Calculations on a freestanding sheet of Bi2Sb2STeSe4 (space group Pm) (1 layer thick) with PBE+D3(BJ) yield a cleavage energy Ecl of 0.40 J/m2.

With DFT (PBE), we obtain for the (100) surface plane of BaAg2As2 (space group I4/mmm) (9.0 Å slab) a calculated band gap of 0.00 eV.

Calculations on the (010) surface of brookite TiO2 (space group Pbca) (9.3 Å film) with Buckingham (force field) yield a surface formation energy of 2.17 J/m2. Experimentally, TiO2 (brookite, Pbca) has a mean surface energy of 1 J/m² (calorimetry).

With r2SCAN0, we obtain for In2Ga2Se3Te (space group P3m1) a calculated width of the largest electronic gap close to EF of 1.809 eV and a calculated energy gap between occupied and unoccupied states of 1.809 eV.

Calculations on the (110) surface plane of CsTlClI (space group P4mm) (6.8 Å slab) with HSE06@PBE yield an ionization potential of 5.46 eV.

With r2SCAN meta-GGA, we obtain for a neutral vacant O site (Va(O)) (site 3 of 4) in MgZn2O3 (space group R3) (24-atom simulation cell) a mean outward displacement of first-shell atoms from the defect site of -0.204 Å and a largest displacement of a host atom of 0.254 Å.

With DFT (PBE), we obtain for Sb substituting for Si in LaRuSi (space group P4/nmm) (1 in 8) a substitution energy of 0.41 eV.

Calculations on a (010)-cut slab of iron monoboride (thickness ≈ 7 Å, Mn substituted for the outermost Fe) with DFT (PBE) yield a mean nearest-neighbor separation of 1.934 Å, a height difference Δz between the highest and lowest atoms of 5.921 Å and a distance from a substituted site to the nearest host atom in the film of 2.126 Å.

Calculations on the (110) surface of RuCoZnGe (space group F-43m) (8.2 Å film) with DFT (PBE) (remark: doubtful: it includes the strain energy of another functional's geometry) yield a surface formation energy of 1.67 J/m2.

With r2SCAN+D3(BJ), we obtain for Ga3AlN2P2 (space group Cm) a direction-averaged hole mass mh (harmonic mean) of 0.458 m_0.

Calculations on the (11-20) surface plane of MgCdSSe (space group P3m1) (8.3 Å slab) with DFT (PBE) yield an ionization potential of 6.23 eV.

Calculations on a (100)-cut slab of Al5P3As2 (~8 Å thick ({110} of the parent cubic lattice), outermost As replaced by Sb) with HSE06 hybrid DFT yield a calculated band gap of 1.90 eV.

Calculations on ZrTiSi2 (space group Pmc21) with r2SCAN meta-GGA yield an electronic DOS in a window of about ±0.2 eV centered on the Fermi energy of 0.262 states/eV per atom.

Calculations on zirconium cobalt trihydride (space group Cmcm) with DFT (PBEsol) yield a lattice parameter a of 3.510 Å, a unit-cell edge length b of 10.28 Å, a unit-cell edge length c of 4.229 Å, a D_calc of 6.669 g/cm³, a mean nearest-neighbor separation of 1.729 Å and a minimum distance between any two atoms of 1.594 Å. Experiment gives it a = 3.527, b = 10.463, c = 4.343 Å (powder, 298 K, diffraction, on the paper's own axes) and a density of 6.5 g/cm³.

Calculations on the (010) surface of TaW2Ge2Si4 (space group Cm) (9.2 Å film) with DFT (PBEsol) yield a surface formation energy of 2.30 J/m2.

Calculations on Li2TaNbO6 (space group Amm2) with DFT-LDA yield a calculated lowest direct bandgap of 3.225 eV.